Calculated properties

rMS-RPBEl run on TiZr2HfS4O4 in C2 finished: volume = 19 Å³/atom
HSE12s run on ScPd2Cu in P4/mmm, Co substituting for Cu, 1 in 8 (remark: doubtful) finished: density of states within about 0.4 eV of the Fermi level = 0.109 states/eV per atom
r²SCAN run on Ag4TeSe5 in I4/m, Se-site Cl (ClSe) (next to 5 Ag and 1 Te), 1 in 15 finished: substitution energy = -1.0 eV
TM run on MoTiSeTe3 in P3m1 finished: density of states within about 0.4 eV of the Fermi level = 0.436 states/eV per atom
HSE06 run on MgY2CoC in P4/mmm, Mn substituting for Co, 1 in 6 finished: density of states within about 0.4 eV of the Fermi level = 0.379 states/eV per atom
GGA-PBEsol run on PtSSe, Cl substituting for Se in a sheet, 1 in 12 (remark: doubtful) finished: work function = 5.0 eV
GGA-PBEsol run on Nb2Ru2Au in P4/mbm, Pt substituting for Au, 1 in 6 finished: density of states within about 0.4 eV of the Fermi level = 0.646 states/eV per atom
GGA-PBEsol run on K2NaIrH6 in Fm-3m, (110) surface, 11.3 Å film finished: ionization energy = 4.2 eV
r²SCAN run on orthorhombic CoLa2O4, O-site P (PO) (6-fold site), 1 in 16 (remark: doubtful: two programs disagree under PBEsol) finished: substitution energy = 5.8 eV
r²SCAN+rVV10 run on (110) AlCo8 surface in I4/mmm, 10.5 Å film finished: work function = 4.4 eV
GGA-PBEsol run on ZnRhIrTa in I-4m2, neutral Ta vacancy (VTa), 32-atom cell finished: density of states within about 0.4 eV of the Fermi level = 0.409 states/eV per atom
HSEsol run on (110) monoclinic gadolinium niobate surface, 9.6 Å film finished: electron affinity = 1.3 eV
BLYP+D3 run on (11-20) Zn2HgSe2Te surface in P3m1, 8.4 Å film finished: electron affinity = 3.8 eV
LDA run on Ti6Cr2C3N5 in P1, neutral Ti vacancy (site 1 of 6), 32-atom cell finished: density of states within about 0.4 eV of the Fermi level = 0.427 states/eV per atom, spin polarisation near the Fermi level = 23.39 %, net spin moment of the cell = 7.076 μB, largest spin moment on one atom = 1.954 μB
LDA run on GaAlSeSTe in Cc finished: energy of mixing from Ga2SeSTe and Al2SeSTe in the Cc structure = 8.034 meV/atom
HSE06 run on (100) CuPt2Hf surface in I4/mmm, 4.0 Å film finished: work function = 4.7 eV
r²SCAN+SOC run on AlW2 in P-3m1 finished: volume = 15 Å³/atom
TPSS run on PtYSi in Pnma, neutral Pt vacancy (VPt), 24-atom cell, from the pure elements (remark: doubtful: it includes the strain energy of another functional's geometry) finished: formation energy = 3.0 eV
r²SCAN run on MgTiTa in P4/nmm, Sc substituting for Ta, 1 in 8 finished: lattice constant a = 3.297 Å, lattice constant c = 10.73 Å, mean distance from the doped site to its 14 nearest neighbours = 3.099 Å, change in volume per atom = 1.120 %
GGA-PBEsol run on Zn5S3Te2 in Cm, neutral Te-on-Zn antisite (TeZn) (site 2 of 5), 30-atom cell finished: calculated widest gap near the Fermi level = 0.465 eV, calculated gap between filled and empty levels = 0.465 eV
GGA-PBEsol run on lanthanum indate in P21/m, neutral La vacancy (VLa), 30-atom cell, from the pure elements finished: formation energy = 13.5 eV
r²SCAN run on (100) Ir4Fe3Cr surface in I4/mmm, 7.5 Å film (remark: doubtful) finished: work function = 5.0 eV
GGA-PBEsol run on TaAu2Cu in P4/mmm, (110) surface, 6.2 Å film finished: surface energy = 1.8 J/m2
DD-RSH-CAM run on ScVO4 in C2/c, Hf substituting for Sc, 1 in 4 (remark: doubtful: the run may have ended in a false, metastable or unconverged electronic or spin state) finished: calculated widest gap near the Fermi level = 2.047 eV, calculated gap between filled and empty levels = 0.000 eV, largest spin moment on one atom = 0.614 μB; vs measured: undoped ScVO4 (I41/amd): optical gap 3.49 eV (77 K, lowest band of the luminescence excitation spectrum)
r²SCAN+D3(BJ)+SOC run on VMoS3Se in Cm, sheet, 2 layers finished: cleavage energy = 0.5 J/m2
r²SCAN+D3(BJ)-ATM run on (110) CuAg9 surface in Pmmm, 4.6 Å film finished: density of states within about 0.2 eV of the Fermi level = 0.265 states/eV per atom
r²SCAN run on YMoO3 in Pnma, (100) surface, 11.8 Å film (remark: not the ground state) finished: ionization energy = 3.3 eV
r²SCAN run on Ir12V3Sc in Im-3m finished: volume = 14 Å³/atom
GGA-PBEsol run on Ti4GeC2Bi in P-6m2 finished: bulk modulus = 140 GPa
LDA run on Al8Co4Sc in Immm, Al-site Pb (PbAl) (next to 5 Al, 4 Co and 1 Sc), 1 in 16 finished: density of states within about 0.4 eV of the Fermi level = 0.709 states/eV per atom
GGA-PBEsol run on TiNb2Mo2Co in I4/mmm finished: density of states within about 0.4 eV of the Fermi level = 0.857 states/eV per atom, shear modulus (Hill average) = 67.74 GPa, Young's modulus (Hill average) = 183.9 GPa, energy of mixing from Ti3Mo2Co and Nb3Mo2Co in the P4/mmm structure = -37.22 meV/atom, Poisson's ratio (Hill average) = 0.357, longitudinal speed of sound in a polycrystal = 5.880 km/s
r²SCAN run on Sr4GaBi in C2/c, In substituting for Bi, 1 in 4 finished: substitution energy = 1.4 eV